compound, symmetry, system, method, remark, result, measured
YLu2F3Br6, C2/m, +1% uniaxial strain along [001], HSE06+D3(BJ), -, theoretical smallest direct gap 4.977 eV; energy relative to the unstrained structure 0.315 meV per atom; uniaxial stress (tension positive) 0.377 GPa, -
ZrIrSb, "F-43m, no. 216", (001) in-plane biaxial strain of -1.2%, HSE06, -, theoretical smallest direct gap 2.526 eV, "unstrained ZrIrSb (F-43m): smallest direct gap = 1.9 eV (powder, diffuse reflectance)"
Sn5S2Se2Te, "R3m, no. 160", (10-10) in-plane biaxial strain of +2.4%, HSE03, doubtful: the gap is so narrow that the bands may be crossed or inverted, theoretical smallest direct gap 0.228 eV, -
Rb2AgCuTe2, "P-6m2, no. 187", fixed K2AgCuTe2 cell, evGW@r2SCAN, -, theoretical smallest direct gap 1.722 eV, -
thortveitite-type Sc2Ge2O7, -, (100) in-plane biaxial strain of +1.5%, r2SCAN+D3(BJ)-ATM, -, theoretical smallest direct gap 5.012 eV, -
PbTiO3, Imma, on the lattice of PbHfO3, PBEsol, -, theoretical smallest direct gap 1.709 eV, -
La4Se3SAt4, "Cm, no. 8", -, HISS, -, theoretical smallest direct gap 3.631 eV, -
GaCl2Br, "C2/m, no. 12", -, sX-LDA, -, theoretical smallest direct gap 4.574 eV, -
BeAg2TiSe4, "I-4, no. 82", at a pressure of 1 GPa, HSE06, -, theoretical smallest direct gap 2.330 eV, -
zinc-blende MgSe, -, (110) in-plane biaxial strain of -2.25%, HSE06, -, theoretical smallest direct gap 3.610 eV, "unstrained MgSe (zincblende, F-43m): band gap = 4.0 eV"
GaNbO4, "C2/m, no. 12", +1.5% biaxial (001) strain at constant perpendicular cell length, HSE06, -, theoretical smallest direct gap 5.297 eV, -
BaCaPBr, "R3m, no. 160", -, GLLB-SC, -, theoretical smallest direct gap 3.288 eV, -
AlIn3P3Sb, "Pm, no. 6", -2.4% strain applied along the [100] axis, PBEsol, -, theoretical smallest direct gap 0.322 eV, -
CuAgCdGeS2Te2, C2, -, mTASK, -, theoretical smallest direct gap 0.707 eV, -
KZnAs, P63/mmc, -, vdW-DF-cx, -, theoretical smallest direct gap 0.490 eV, -
Sr2ZnCdO2Te2, "Cm, no. 8", -, HSE06, -, theoretical smallest direct gap 2.433 eV, -